DFT results

Q: What does BEEF-vdW give for Y3IrAg2 (P-3m1)?
A: The cell volume per atom is 22.8 Å³/atom.

Q: What does AM05 give for rhombohedral ZnLaPO (#166)?
A: The effective mass of electrons is 0.26 m₀.

Task: estimate the LDA result for NaDyS2 (R-3m).
Answer: net spin moment 1.25 μ_B/atom

Q: What does WC give for Ca4AuGa (P4/mmm) (on the lattice of Sr4AuGa)?
A: The theoretical bandgap energy is 0.00 eV.

Q: What does optB88-vdW give for tetragonal Li6S2Se (#139) (+0.75% (001) biaxial strain)?
A: The energy difference ΔE with respect to the unstrained lattice is 0.401 meV atom⁻¹ and the average in-plane normal stress (+ tensile, − compressive) is 0.655 GPa.

Q: What does HSE give for monoclinic Ga2S3 (#9) (remark: doubtful: two programs disagree under PBEsol)?
A: The average nearest-neighbor distance is 2.249 angstrom and the shortest center-to-vertex distance in the Ga coordination polyhedron is 2.204 angstrom.

Task: estimate the HSE result for Y3RhAl3Sn2 (P-62m).
Answer: ΔE_f -0.91 eV/atom

Task: estimate the r2SCAN+rVV10 result for tetragonal Ag3Ni2Rh (#123) (in the unit cell of RhNi2Zn3).
Answer: theoretical bandgap energy 0.00 eV

Task: estimate the HSE result for PdCu4Sn (F-43m) (remark: without LO-TO splitting).
Answer: ω_max(Γ) 316 cm^-1

Task: estimate the HSE result for trigonal SnCa2S3 (#164).
Answer: ΔE_f -1.62 eV/atom

Q: What does r²SCAN give for orthorhombic Al2GaScN4 (#65) (+1% (100) biaxial strain)?
A: The energy difference ΔE with respect to the unstrained lattice is 3.193 meV atom⁻¹ and the average in-plane normal stress (+ tensile, − compressive) is 5.649 GPa.

Q: What does GGA-PBEsol give for tetragonal BeO (#87)?
A: The theoretical bandgap energy is 6.48 eV.
In the lab, BeO (P63mc) shows a band gap of 10.6 eV.

Q: What does HSE give for VCu2 (Immm)?
A: The ΔE_f is 0.20 eV/atom.

Q: What does GGA-PBEsol give for VAl (P21/m) (remark: without LO-TO splitting)?
A: The ω_max(Γ) is 386 cm^-1.

Task: estimate the GAM result for rhombohedral Cr3VS6 (#148) (remark: not the ground state).
Answer: net spin moment 1.10 μ_B/atom
Experiment gives V0.25Cr0.75S1.5 (alloy, R-3) a saturation moment per atom of 0.092 μB (5 K, SQUID).

Task: estimate the rVV10 result for GdHAt2 (P63/mmc) (on the lattice of LuHAt2) (remark: without LO-TO splitting).
Answer: ω_max(Γ) 916 cm^-1

Q: What does HSE give for delafossite InAgO2 (#166)?
A: The theoretical bandgap energy is 1.62 eV.
In the lab, it shows a band gap of 1.92 eV (α, delafossite).

Task: estimate the LDA result for tetragonal GaHg2CuS4 (#82).
Answer: ΔE_f -0.51 eV/atom

Task: estimate the r2SCAN0 result for tetragonal KN3 (#140).
Answer: theoretical bandgap energy 6.51 eV

Task: estimate the HSE result for orthorhombic Tl2H2I3Br (#42) (-0.5% (001) biaxial strain).
Answer: theoretical bandgap energy 2.87 eV

Task: estimate the r²SCAN result for InAl3Sb4 (P3m1).
Answer: cell volume per atom 30.8 Å³/atom

Task: estimate the GFN1-xTB (tight binding) result for skippenite (Bi2Se2Te) (R-3m) (-1.5% biaxial strain in the (0001) plane).
Answer: energy difference ΔE with respect to the unstrained lattice 2.461 meV atom⁻¹ and average in-plane normal stress (+ tensile, − compressive) -0.980 GPa

Q: What does r²SCAN give for trigonal PtGe (#156) (in the unit cell of SnGe)?
A: The theoretical bandgap energy is 0.00 eV.
As measured, unstrained PtGe (Pnma) has a band gap of 0 eV (a metal, no gap).

Q: What does r²SCAN give for rhombohedral AlGaBa2 (#160) (+3% (0001) biaxial strain)?
A: The a is 4.631 angstrom, the c-axis lattice parameter is 27.70 angstrom, the ρ_calc is 3.596 g/cm^3, the average nearest-neighbor distance is 3.127 angstrom, the shortest center-to-vertex distance in the Al coordination polyhedron is 2.674 angstrom and the distance from Al to its farthest first-shell neighbor is 2.674 angstrom.